Simulation summary

crystal & symmetry & case & theory & remark & result & lab value \\
\hline
SrAl2GaGe & Imm2 & - & r2SCAN-L & - & calculated band gap E$_g$ 0.0 eV & - \\
TiMo2Ru & Immm & - & HSE06 & - & average volume per atom 15 Å3/atom & - \\
1T-TiSe$_2$ & - & uniaxial strain ε = -1.2% along [1$\bar{1}$00] & r2SCAN+D3(BJ) & - & calculated band gap E$_g$ 0.0 eV & unstrained TiSe2 (1T, normal state (1x1x1), P-3m1): band gap 0.08 eV (300 K, ARPES) \\
CaPbTi2O6 & Pmm2 & - & HSE06 & - & ΔE$_f$ -2.9 eV atom⁻¹ & - \\
Zn2TiPbO6 & R3 & - & r2SCAN+rVV10 & - & CBM effective mass 0.44 m_0 & - \\
cubic NiBa$_2$TeO$_6$ & Fm$\bar{3}$m, cubic & - & PBEsol & not the ground state & maximum atom-resolved spin moment 1.568 μB & - \\
LaZrBi & P4/nmm & - & HSEsol & without LO-TO splitting & highest-frequency Γ mode without LO–TO splitting 212 cm-1 & - \\
zinc blende BeSe & F$\bar{4}$3m, cubic & (001) biaxial strain, ε$_∥$ = +3%, ε$_⊥$ = 0 & r2SCAN-L & - & calculated band gap E$_g$ 2.9 eV & unstrained BeSe (adamantine, F-43m): band gap 4.3 eV (300 K) \\
trigonal CdLiKTe$_2$ & P3m1, trigonal & - & HSEsol & - & calculated band gap E$_g$ 1.6 eV & - \\
chalcopyrite InCuSe$_2$ & - & - & r²SCAN & doubtful & c-axis lattice thermal conductivity at room temperature 7.327 W m-1 K-1 & thermal conductivity 0.086 W/(cm K) (chalcopyrite) \\
tetragonal ZnV$_2$Zr$_3$ & P4/mmm, tetragonal & - & PET-OMAD-S (machine-learned potential) & not the ground state & Voigt–Reuss–Hill shear modulus 20.40 GPa; Hill-averaged Young's modulus 57.61 GPa; elastic stiffness coefficient c$_{11}$ 123.7 GPa; elastic stiffness coefficient c$_{12}$ 104.5 GPa; elastic stiffness coefficient c$_{13}$ 101.6 GPa; elastic stiffness coefficient c$_{33}$ 119.3 GPa & - \\
tetragonal AlHg$_3$La & I4mm, tetragonal & under biaxial strain of +0.5% in the (001) plane & PBEsol & without LO-TO splitting & highest-frequency Γ mode without LO–TO splitting 307 cm-1 & - \\
tetragonal MoSi$_2$ & P4/mmm, tetragonal & - & HSE06 & - & average volume per atom 16 Å3/atom & MoSi2 (I4/mmm): volume 13.42 Å³/atom (diffraction) \\
cubic CaSrSi & F$\bar{4}$3m, cubic & - & OFR2 & - & calculated E$_g$ (direct) 0.495 eV & - \\
Ta2NbMo3 & R-3m & on the lattice of Hf2NbMo3 & r²SCAN & - & electron-phonon resistivity at 300 K 32 μΩ·cm & - \\
tetragonal Al$_2$GaP$_2$Sb & I$\bar{4}$m2, tetragonal & 1 GPa & HSE06 & - & calculated E$_g$ (direct) 1.762 eV & - \\
orthorhombic Cu$_2$SiS$_3$ & Imm2, orthorhombic & - & r²SCAN & - & min. optical phonon freq. at Γ (imag. as negative) 73.28 cm-1 & - \\
NaIn2BiI6 & R3 & - & HISS & without LO-TO splitting & highest-frequency Γ mode without LO–TO splitting 124 cm-1 & - \\
Au & - & +1.5% strain along [111], no Poisson relaxation & HSE06 & - & calculated band gap E$_g$ 0.0 eV & unstrained Au (Fm-3m): band gap 0 eV (a metal, no gap) \\
Ta2MoCo & P4/mmm & - & HSE06 & - & ΔE$_f$ 0.0 eV atom⁻¹ & - \\
monoclinic PbHgCu$_2$SSe$_3$ & Cm, monoclinic & keeping the Cu$_2$HgGeSSe$_3$ lattice & r²SCAN & - & DOS near E$_F$ (about ±0.2 eV) 0.146 states/eV per atom & - \\
orthorhombic Sc$_3$Sb$_2$Se & Immm, orthorhombic & - & PBEsol & - & B$_0$ 77 GPa & - \\
Sn9Si & R3m & +3% biaxial strain in the (0001) plane, other dimensions held & MGGAC & - & DOS near E$_F$ (about ±0.2 eV) 0.045 states/eV per atom & - \\
rhombohedral ZrS$_2$ & R$\bar{3}$m, rhombohedral & under biaxial strain of +2% in the (0001) plane & v2-sregTM & - & calculated band gap E$_g$ 1.0 eV & unstrained ZrS2 (1T octahedral layered, P-3m1): band gap 1.68 eV \\
orthorhombic TlRb$_2$I$_3$ & Immm, orthorhombic & - & LDA & without LO-TO splitting & highest-frequency Γ mode without LO–TO splitting 102 cm-1 & - \\
rhombohedral TaLaSr$_2$O$_6$ & R$\bar{3}$, rhombohedral & - & PBEsol & - & min. optical phonon freq. at Γ (imag. as negative) 77.85 cm-1; average ε$_∞$ 4.477; n$_{avg}$ (long-wavelength limit, mean over directions) 2.116; refractive index difference n$_e$ − n$_o$ -0.025 & - \\
orthorhombic Pd$_2$Ta & Immm, orthorhombic & under biaxial strain of +1.2% in the (001) plane & LDA & - & average band velocity magnitude at E$_F$ 5.353 10⁵ m/s; strain energy 5.506 meV/atom; mean in-plane stress σ$_∥$ (positive = tensile) 4.977 GPa & - \\
MgZnO2 & Pmn21 & -0.8% biaxial strain in the (001) plane & PBEsol & - & average volume per atom 12 Å3/atom & - \\
trigonal W$_2$Ge & P$\bar{3}$m1, trigonal & - & PBEsol & - & ΔE$_f$ 0.3 eV atom⁻¹ & - \\
rhombohedral PSeBr & R3m, rhombohedral & - & SOGGA & doubtful: it includes the strain energy of another functional's geometry & ΔE$_f$ -0.2 eV atom⁻¹ & - \\
tetragonal ordered Sc$_{0.5}$Al$_{0.5}$N & P4/mmm, tetragonal & under biaxial strain of +1.2% in the (001) plane & PBEsol & without LO-TO splitting & highest-frequency Γ mode without LO–TO splitting 639 cm-1 & - \\
CaPbF6 & Fm-3m & at 6 GPa & PBEsol & - & calculated band gap E$_g$ 4.2 eV & - \\